Calculated properties

When epsilon-cobalt monosilicide is calculated with PBE (remark: without LO-TO splitting), the ω_max(Γ) is 424 cm^-1. As measured, it has a highest zone-centre phonon of 423.4 cm⁻¹ (B20 cubic, single crystal, 40 K, inelastic neutron scattering).

When cristobalite-type boron phosphate ((001) biaxial strain, ε = +1.5%) is calculated with MACE-MPA-0+D3(BJ) (machine-learned potential) (remark: without LO-TO splitting), the ω_max(Γ) is 1086 cm^-1.

When tetragonal barium peroxide [I4/mmm] (+2% strain along [100], no Poisson relaxation) is calculated with PBEsol (remark: without LO-TO splitting), the ω_max(Γ) is 918 cm^-1. Experimentally, unstrained BaO2 (I4/mmm) has a highest zone-centre phonon of 843 cm⁻¹ (powder, Raman).

We ran MACE-MPA-0 (machine-learned potential) on RhSr2O2S2 [I4/mmm] (remark: without LO-TO splitting) and found that its ω_max(Γ) is 267 cm^-1.